DFT results

AM05 gives the (001) facet of orthorhombic inverse perovskite Sr3SiO (3.5-Å-thick slab) a calculated band gap of 0.32 eV. In the lab, bulk Sr3SiO (Pnma) shows a band gap of 0.84 eV (powder, diffuse reflectance).
DFT (r2SCAN) predicts that the (100) facet of Fe4ScAs2 [P42/mnm, tetragonal] (10.4-Å-thick slab) (remark: doubtful) has a vacuum work function of 4.53 eV.
SevenNet-0 (machine-learned potential) gives VCr2Co5 [I4/mmm] an average volume per atom of 11.1 Å³ per atom.
DD-r2SCANH gives B2CS [I-42d, tetragonal] an onset energy of strong light absorption (abs. coeff. 10/μm) of 5.025 eV, a reflectance at 589 nm of 21.24 %, a refractive index at 589 nm of 2.710, an extinction coefficient at 589 nm of 0.000, a refractive index at 193 nm of 3.829 and an extinction coefficient at 193 nm of 0.595.